* M-type LuTaO4(010) surface, 10.9 Å thick: GGA-PBE VBM depth below vacuum 7.16 eV
* theta-TaN(11-20) surface (P-6m2, hexagonal), 5.9 Å thick: r2SCAN meta-GGA work function Φ 4.54 eV; vs observed: TaN (phase not stated): work function 4.3 eV (film, approximate, gate metal)
* Ta2Nb2AsP3 (Cm), neutral Ta vacancy (next to 6 P), 24-atom cell, from the pure elements: PET-OMat-S (machine-learned potential) formation energy 3.45 eV
* tetragonal LaSi2NbO8 (I-4m2, tetragonal), substitutional Ga on the Si site (site 1 of 2), on 1 of 8 sublattice sites: GGA-PBEsol unit-cell edge length a 6.868 Å, c lattice constant 6.060 Å, average distance from the dopant site to its 4 nearest neighbors 1.819 Å, volume change per atom 0.999 %
* rhombohedral ZnInAlS4(11-20) surface (R3m, rhombohedral), 9.9 Å thick: GGA-PBE CBM depth below vacuum 4.45 eV
* rhombohedral TlGaGe2Te2 (R3m, rhombohedral), 2D sheet, layer count 1: r²SCAN+rVV10 (remark: doubtful) CBM depth below vacuum 5.22 eV
* orthorhombic Fe2CoAu(110) surface (Pmmm, orthorhombic), 8.7 Å thick: GGA-PBE near-Fermi-level density of states (DOS, window half-width ≈ 0.2 eV) 0.973 states/eV per atom, largest on-site spin moment 2.810 Bohr magnetons
* tetragonal YSc2InN4(100) surface (I-4m2, tetragonal), 4.6 Å thick: revTPSS VBM depth below vacuum 3.49 eV
* 2H-BaMnO3 (P6_3/mmc, hexagonal): GGA-PBEsol (remark: not the ground state) V/N 13.5 A^3/atom; vs observed: volume 13.54 Å³/atom (diffraction)
* Y3ScIn4Al4N12 (P3m1), neutral In vacancy (site 1 of 2), 24-atom cell, from the pure elements: r2SCAN meta-GGA (remark: doubtful: the cell isn't fully relaxed) formation energy 5.02 eV
* PdNiGe2 (P21/m), (010) surface, 5.3 Å film: GGA-PBE surface energy γ 1.15 J/m2
* monoclinic ordered Hf0.5Ti0.5Si(010) surface (P2_1/m, monoclinic), 5.5 Å thick: GGA-PBEsol near-Fermi-level density of states (DOS, window half-width ≈ 0.2 eV) 0.524 states/eV per atom
* rutile GeO2 (P42/mnm), (100) surface, 4.5 Å film: GGA-PBE VBM depth below vacuum 8.58 eV
* In2GaTe3 (Immm), (100) surface, 4.3 Å film: GGA-PBE surface energy γ 0.22 J/m2
* monoclinic HfSnS2Se2 (P2/m, monoclinic), 2D sheet, layer count 1: DFT-LDA work function Φ 6.33 eV
* wurtzite AlN (P6_3mc, hexagonal), neutral N self-interstitial, 36-atom supercell: PBE+D3(BJ) total spin magnetic moment of the cell 1 Bohr magnetons, largest on-site spin moment 0.388 Bohr magnetons
* hexagonal NaIn2(10-11) surface (P6/mmm, hexagonal), 13.8 Å thick: GGA-PBE surface energy γ 0.33 J/m2
* VS2O8 (R3), F substituting for O (site 8 of 8), 1 in 24: GGA-PBE total spin magnetic moment of the cell 4 Bohr magnetons, largest on-site spin moment 1.204 Bohr magnetons
* chalcopyrite CuAlS2(110) surface (I-42d, tetragonal), 5.7 Å thick: GGA-PBEsol CBM depth below vacuum 4.63 eV
* In (I4/mmm), (001) surface, 6.9 Å film: GGA-PBE near-Fermi-level density of states (DOS, window half-width ≈ 0.2 eV) 0.584 states/eV per atom
* AlIn3P4 (P-43m), neutral P vacancy, 32-atom cell, from the pure elements: MACE-MPA-0 (machine-learned potential) formation energy 2.25 eV
* trigonal FeMo2 (P-3m1, trigonal): PW91 near-Fermi-level density of states (DOS, window half-width ≈ 0.2 eV) 0.681 states/eV per atom, mean carrier speed at the Fermi energy 4.988 10⁵ m/s, spin polarization ratio near the Fermi energy 16.41 %, largest on-site spin moment 2.462 Bohr magnetons
* monoclinic SiC (Cm, monoclinic): GGA-PBE heat of formation 0.44 eV/atom; vs observed: SiC (phase not stated): formation enthalpy -15 kcal/mol (298 K)
* triclinic NaLiH8N6C6O8 (P1, triclinic): MACE-MPA-0 (machine-learned potential) (remark: doubtful: it includes the strain energy of another functional's geometry) heat of formation -1.01 eV/atom